Computed values

compound, symmetry, system, measured, theory, result
Pb5S2I6, C2/m, "sheet, 1 layer", bulk Pb5S2I6 (C2/m): band gap 1.73 eV (diffuse reflectance), HSE06, theoretical direct band gap 3.073 eV; directionally averaged hole effective mass (harmonic mean) 1.661 m₀
TlGaO2, Ima2, -, -, HSE06, theoretical direct band gap 3.466 eV
BaYCuSe3, P2_1/m, "(010) surface plane, d_slab = 8.2 Å", -, HISS, theoretical direct band gap 2.952 eV
NaAlSe2, I4/mcm, "(100) surface plane, d_slab = 15.1 Å", -, HISS, theoretical direct band gap 3.752 eV
Cu2CdSiSSe3, Cm, "(010) surface, 4.0 Å film", -, HSE06, theoretical direct band gap 3.039 eV
Cs3F2Cl, P-3m1, "(10-10) surface plane, d_slab = 11.4 Å", -, HSE06, theoretical direct band gap 5.353 eV
Sn3S4Se2, C2/m, -, -, GLLB-SC, theoretical direct band gap 1.857 eV
BaMgSi, Pnma, "(010) surface plane, d_slab = 11.9 Å", -, r2SCAN, theoretical direct band gap 0.370 eV
Ta2SnO6, C2/m, "(010) surface plane, d_slab = 5.8 Å", -, HSE06, theoretical direct band gap 3.963 eV
K3OBr, P4/mbm, "(100) surface plane, d_slab = 18.2 Å", -, HSE06, theoretical direct band gap 1.513 eV
Pb4SSe2Te, P4/mmm, "(110) surface plane, d_slab = 15.4 Å", -, HISS+SOC, theoretical direct band gap 0.289 eV
MgPb4Se5, C2/m, "(110) surface, 12.0 Å film", -, HSE06, theoretical direct band gap 1.824 eV